DFT results

Within DFT-PBEsol, the lanthanum bismuth telluride La4Bi3Te in No. 139 is found to have a theoretical band-gap energy of 0.00 eV.
Within DFT-r2SCAN, the thulium nickel silicide Tm3NiSi3 in No. 12 (remark: 4f levels left out) is found to have a theoretical band-gap energy of 0.00 eV.
Within HSE06+D3, Au2SnSeS2 in No. 36 is found to have a theoretical band-gap energy of 2.11 eV.
Within DD-r²SCANH with spin-orbit coupling, CuGaSeS in I212121 is found to have a theoretical band-gap energy of 1.79 eV. Experiment gives CuGaSeS (I-42d) an optical gap of 1.92 eV (absorption).
Within DFT-HSE06, the sodium neodymium bromide NaNdBr4 in No. 2 (remark: 4f levels left out) is found to have a theoretical band-gap energy of 4.59 eV.
Within DFT-HSE06, the calcium indium nitride Ca3InN3 in No. 176 is found to have a theoretical band-gap energy of 1.46 eV.
h-BN in P63/mmc was studied in DFT-HSE06, where its theoretical band-gap energy equals 5.52 eV. Measurements on BN (P63/mmc) find a band gap of 5.96 eV (hexagonal, indirect).
Within DFT-r2SCAN, CaCu3Zn2 in Cmmm is found to have a theoretical band-gap energy of 0.00 eV.
Within DFT-r2SCAN, Zn3MnS4 in P3m1 is found to have a theoretical band-gap energy of 2.52 eV.
Within DFT-HSE06, the sodium zinc oxide Na2ZnO2 in No. 14 is found to have a theoretical band-gap energy of 3.09 eV.
Within DFT-HSE06, aluminium monoselenide (AlSe) in No. 160 is found to have a theoretical band-gap energy of 1.91 eV.
Within DFT-HSE06, ordered ReSe1.5S0.5 in No. 2 is found to have a theoretical band-gap energy of 1.65 eV.
Pr12Ni6Zn intermetallic in No. 204 was studied in DFT-r2SCAN (remark: 4f levels left out), where its theoretical band-gap energy equals 0.00 eV.
TlBS2 in No. 167 was studied in r²SCAN+rVV10, where its theoretical band-gap energy equals 2.11 eV.
perovskite KVF3 in Pm-3m was studied in DFT-HSE06, where its theoretical band-gap energy equals 3.70 eV.
stannite-type Cu2CdGeTe4 was studied in DFT-HSE06, where its theoretical band-gap energy equals 0.68 eV.
the mercury cadmium sulfide HgCd2S3 in No. 36 was studied in DFT-HSE06, where its theoretical band-gap energy equals 1.58 eV.
Within HSE06+D3, chalcopyrite lithium gallium ditelluride in No. 122 is found to have a theoretical band-gap energy of 2.42 eV. In the lab, it shows a band gap of 2.41 eV.
Within evGW0, the zinc aluminum sulfide Zn2Al2S5 in No. 5 is found to have a theoretical band-gap energy of 4.83 eV.
Within DFT-HSE06, silicon(IV) oxide (SiO2) in No. 19 is found to have a theoretical band-gap energy of 7.50 eV. In the lab, SiO2 (amorphous, fused silica) shows a band gap of 9.0 eV (298 K).
SrGa2As2O7 in No. 155 was studied in DFT-HSE06, where its theoretical band-gap energy equals 5.38 eV.
Within DD-RSH-CAM with spin-orbit coupling, the lanthanum bismuth oxide LaBiO3 in No. 161 is found to have a theoretical band-gap energy of 4.65 eV.
Y2Rh2Sn intermetallic in No. 15 was studied in DFT-r2SCAN, where its theoretical band-gap energy equals 0.00 eV.
Bi3ScS6 in R-3 was studied in DFT-r2SCAN, where its theoretical band-gap energy equals 2.03 eV.